Pd2SiGe (P21), -1% uniaxial strain along [010] | DFT (PBEsol) (remark: doubtful: it relaxed to a cell whose proportions differ from the given one's by over 8%) | average volume per atom 14.9 A^3/atom
C54 TiSi2 | DFT (PBEsol) | average volume per atom 13.8 A^3/atom; vs measured: volume = 14.14 Å³/atom (diffraction)
CaPb2 (P63/mmc) | MACE-MPA-0 (machine-learned potential) (remark: doubtful) | maximum zone-centre vibrational frequency of the computational cell 188.5 1/cm
AgC12 (P6/mmm) | vdW-DF-cx (remark: doubtful: it relaxed to a cell whose proportions differ from the given one's by over 8%) | N(E) within ~0.4 eV of E_F 0.130 states/eV per atom
ZnSn5Se6 (R3) | DFT (PBE) | average volume per atom 33.0 A^3/atom
MgZnO2 (Pmn21), +1.6% biaxial strain in the (001) plane | rigid-ion Morse (force field) | energy difference ΔE with respect to the unstrained lattice 2.319 meV atom⁻¹ | average in-plane stress (tensile positive) 1.731 GPa
Nb2YLaO8 (C2), +4.5% shear, axes [100] and [010] | DFT (PBE) | energy difference ΔE with respect to the unstrained lattice 2.529 meV atom⁻¹ | stress in shear 1.326 GPa
Hf2TiVO8 (Cm) | MACE-MPA-0+D3(BJ) (machine-learned potential) (remark: without LO-TO splitting) | highest phonon wavenumber at q = 0 (without LO–TO splitting) 875 1/cm
cubic perovskite SrFeO3 (Pm-3m), spins alternating (111) planes | DFT (PBE) | crystallographic density D_x 5.518 g cm⁻³ | mean distance to the closest neighbouring atom 2.091 Å; vs measured: SrFeO3 (perovskite, Pm-3m): density = 5.488 g/cm³ (from unit-cell volume)
HfZrN2 (P-6m2), on the lattice of HfTiN2 | DFT (PBE) | mean distance to the closest neighbouring atom 2.199 Å | ⟨d_NN⟩ (Zr site, 6-fold coordination) 2.215 Å
tetragonal LLTO (Ti2LaLiO6) | DFT (r2SCAN) | computed min. direct gap 2.680 eV
B1 NaF | DFT (PBEsol) | computed VBM–CBM gap 6.39 eV; vs measured: band gap = 11.9 eV
Al2ScLuO6 (Fm-3m) | DFT (PBE) | ΔE_f -2.97 eV/atom
SnVSe4 (P3m1) | DFT (LDA) (remark: doubtful: it includes the strain energy of another functional's geometry) | ΔE_f -0.42 eV/atom
CGeSi14 (P-42m) | hybrid DFT (HSE06) | computed min. direct gap 0.868 eV
Ga2AgAu (Fm-3m) | MACE-MPA-0 (machine-learned potential) | lowest zone-center optical phonon frequency (negative if imaginary) 55.10 1/cm
NbNaO2 (P6_3/mmc) | optB88-vdW | stiffness matrix element C33 257.1 GPa | stiffness matrix element C44 83.65 GPa
AlGaInN3 (Cm) | MACE-MPA-0 (machine-learned potential) | average volume per atom 12.6 A^3/atom
Sr2ZnWO6 (P21/c), -1% biaxial strain in the (001) plane | DFT (LDA) | a 5.505 Å | unit-cell parameter b 5.493 Å | c 9.647 Å | crystallographic density D_x 7.214 g cm⁻³ | mean distance to the closest neighbouring atom 2.039 Å | distance from oxygen to the closest atom in its first coordination shell 1.911 Å; vs measured: Sr2ZnWO6 (P21/c): a = 5.63, b = 5.606 Å (powder X-ray diffraction, on the paper's own axes)
Ga2S3 (P-3m1), fixed In2S3 cell | PBE+D3(BJ) (remark: doubtful) | stiffness matrix element C11 36.79 GPa | stiffness matrix element C12 56.91 GPa | stiffness matrix element C13 -1.63 GPa | stiffness matrix element C33 1.25 GPa | stiffness matrix element C44 6.70 GPa
PtMo (P-6m2), (0001) biaxial strain, ε = -1% | DFT (PBEsol) | N(E) within ~0.2 eV of E_F 0.748 states/eV per atom | ⟨v_F⟩ 5.783 10⁵ m/s | energy difference ΔE with respect to the unstrained lattice 5.632 meV atom⁻¹ | average in-plane stress (tensile positive) -5.670 GPa
ZnAl (P-6m2) | DFT (PBE) (remark: doubtful: the result may have an error that comes from the set-up or the analysis) | lowest zone-center optical phonon frequency (negative if imaginary) 152.2 1/cm
Al2GaInN4 (I-4) | DFT (LDA) (remark: without LO-TO splitting) | highest phonon wavenumber at q = 0 (without LO–TO splitting) 721 1/cm
argutite (GeO2), (001) biaxial strain, ε = +1.6% | DFT (PBE) | average volume per atom 10.0 A^3/atom; vs measured: unstrained GeO2 (P42/mnm): volume = 9.23 Å³/atom (diffraction)
β-Ge3N4 (P6_3/m) | DFT (PBEsol) | G_H 79.72 GPa | Young's modulus (Voigt–Reuss–Hill average) 209.4 GPa | stiffness matrix element C11 295.3 GPa | stiffness matrix element C12 155.6 GPa | stiffness matrix element C13 94.14 GPa; vs measured: Ge3N4 (γ, spinel, Fd-3m): shear modulus = 141 GPa (nanoindentation)
Li2O (Fm-3m) | PET-MAD-S 1.6 (machine-learned potential) | lowest zone-center optical phonon frequency (negative if imaginary) 466.1 1/cm
Ta2MoCo9 (R3m) | MACE-MPA-0 (machine-learned potential) | average volume per atom 12.0 A^3/atom
In3Al2P3As2 (Imm2), on the lattice of Ga3Al2P3As2 | hybrid DFT (HSE06) | computed VBM–CBM gap 1.88 eV
Cd6S3Se2Te (P2/m) | PET-OMat-S (machine-learned potential) | average volume per atom 24.3 A^3/atom
Sn2STe (Pm) | DFT (PBEsol) | distance from sulfur to the closest atom in its first coordination shell 2.624 Å | maximum distance from S to its first-shell neighbors 2.732 Å
ZrGeSi4O12 (C2) | DFT (PBEsol) (remark: doubtful) | harmonic average of the effective mass of holes over crystal directions 2.507 m_e
BN, sheet | HSE06@PBE | computed VBM–CBM gap 5.65 eV